Task: estimate the MACE-MPA-0 (machine-learned potential) result for HfSnO4 (space group Pmn21).
Answer: volume per atom 10.6 A^3/atom

Q: What does PET-OMat-S (machine-learned potential) give for beta-Sn (space group I41/amd) (+1.2% biaxial strain in the (100) plane)?
A: The volume per atom is 28.7 A^3/atom.
Experiment gives unstrained Sn (I41/amd) a volume of 27.06 Å³/atom (298 K, diffraction).